Simulation summary

With PBEsol, we obtain for the (100) surface of Ag2GaBS4 [I-4] (8.2 Å film) a computed smallest direct gap of 1.585 eV.
With r2SCAN+D3(BJ), we obtain for a two-dimensional structure of scandium iodide [R-3] (3-layer) a computed smallest direct gap of 2.596 eV.
Calculations on the (010) surface plane of Hf2N2O [P2_1/m] (3.4 Å thin film) with BEEF-vdW yield a computed smallest direct gap of 2.284 eV.
Calculations on the (100) surface plane of Cu2NiAsS4 [I-42m] (10.4 Å thin film) with HISS (remark: doubtful) yield a computed smallest direct gap of 0.421 eV.
Calculations on the (010) surface plane of Ba2HfOS3 [Immm] (5.0 Å thin film) with r²SCAN yield a computed smallest direct gap of 3.080 eV.
With PBEsol, we obtain for the (11-20) surface of MgCd3STe3 [R3m] (4.5 Å film) a computed smallest direct gap of 2.222 eV.
Calculations on the (010) surface of Pb2Sn2SeTe3 [C2/m] (4.4 Å film) with HISS yield a computed smallest direct gap of 1.620 eV.
With PBEsol, we obtain for the (100) surface plane of KTlCu2Cl4 [I222] (11.0 Å thin film) a computed smallest direct gap of 2.528 eV.
Calculations on the (001) surface plane of rubidium permanganate [Pnma] (3.8 Å thin film) with HSE06 yield a computed smallest direct gap of 3.783 eV.
With PBEsol, we obtain for the (110) surface plane of Cd2OSe [Cmc2_1] (10.8 Å thin film) (remark: doubtful: the cells may differ in a second way, such as a distortion that only some of them made, so their differences needn't come from the stated change) a computed smallest direct gap of 0.640 eV.
With PBEsol, we obtain for K2MgH3F [Immm] a computed smallest direct gap of 3.772 eV.
With HSE12, we obtain for the (101) surface plane of alpha-copper(I) tetrabromoaluminate (15.0 Å thin film) a computed smallest direct gap of 4.667 eV. In experiments on bulk CuAlBr4 (P-42c), the optical gap is 4.39 eV (powder, diffuse reflectance onset).
Calculations on the (100) surface of BaAg2SiS2Te2 [C2] (17.8 Å film) with HSE12s (remark: doubtful: the cells may differ in a second way, such as a distortion that only some of them made, so their differences needn't come from the stated change) yield a computed smallest direct gap of 1.921 eV.
With HSE06, we obtain for Cs2PdTe2 [Immm] a computed smallest direct gap of 2.083 eV.
Calculations on a two-dimensional structure of ZrSn2S2Se4 [C2/m] (1L) with LDA yield a computed smallest direct gap of 0.610 eV.
With PBEsol, we obtain for the (110) surface plane of antimony oxysulfide [Cmc2_1] (7.4 Å thin film) a computed smallest direct gap of 2.110 eV.
Calculations on Pb2SO4F2 [C2/c] with HSE06 yield a computed smallest direct gap of 5.154 eV.
Calculations on the (010) surface plane of GaAl4P4As [Cm] (3.9 Å thin film) with r²SCAN yield a computed smallest direct gap of 2.637 eV.
Calculations on the (100) surface plane of BaCaCdSb2 [Cmc2_1] (4.7 Å thin film) with HSE06 yield a computed smallest direct gap of 1.340 eV.
With HSEsol, we obtain for TaRuAu [I4mm] a computed smallest direct gap of 0.770 eV.
Calculations on the (100) surface plane of Ba2CaS3 [Immm] (4.3 Å thin film) with N12-SX yield a computed smallest direct gap of 3.081 eV.
Calculations on the (100) surface plane of Ga3Al2P5 [Imm2] (7.7 Å thin film) with HSEsol yield a computed smallest direct gap of 1.988 eV.
Calculations on the (100) surface plane of In5GaAs2Sb4 [C2] (6.7 Å thin film) with LDA yield a computed smallest direct gap of 0.437 eV.
Calculations on RbLiZnO2 [C2/m] with HSE06 yield a computed smallest direct gap of 3.815 eV.
With HSE06, we obtain for the (0001) surface plane of corundum-type indium oxide (4.9 Å thin film) a computed smallest direct gap of 2.560 eV. Experimentally, bulk In2O3 (Ia-3) has a band gap of 2.6 eV.
With HSE06, we obtain for the (10-10) surface of CsSnBi [P63mc] (4.0 Å film) a computed smallest direct gap of 0.688 eV.
Calculations on the (100) surface plane of HgZn4STe4 [Imm2] (6.4 Å thin film) with HSE06 yield a computed smallest direct gap of 2.402 eV.
Calculations on rubidium tin trichloride [Amm2] with PBEsol yield a computed smallest direct gap of 0.703 eV.
With HSE06, we obtain for the (010) surface plane of InGaS2Se [Cm] (3.8 Å thin film) a computed smallest direct gap of 3.428 eV.
With r2SCAN+SOC, we obtain for Sr6SeTe5 [C2/m] a computed smallest direct gap of 2.553 eV.
With HSE06, we obtain for Cs2Li3Br5 [C2/m] a computed smallest direct gap of 5.552 eV.
Calculations on the (010) surface plane of SrSnS2 [P2_1/m] (8.3 Å thin film) with HSE06 yield a computed smallest direct gap of 1.972 eV.